Li$_{2}$NbBiS$_{6}$ [R$\bar{3}$] | DFT (PBE) (remark: doubtful: it includes the strain energy of another functional's geometry) | energy of formation: -0.6 eV/atom
6H-carborundum, ε$_{biax}$ = +2.4% in the (11$\bar{2}$0) plane, all other strains zero | DFT (PBEsol) | mean distance to the nearest neighbour: 1.908 Å | shortest distance from Si to its first shell of neighbours: 1.907 Å | longest distance from Si to its first shell of neighbours: 1.936 Å
cubic SrTiO3 [Pm-3m], at 20 GPa | PET-OMAD-S (machine-learned potential) | volume: 11 Å³/atom; vs observed: SrTiO3 (Pm-3m) at ambient pressure: volume 11.85 Å³/atom (diffraction)
Ba$_{3}$ZrSn$_{2}$O$_{9}$ [P$\bar{3}$m1] | DFT (PBE) | bulk modulus: 140 GPa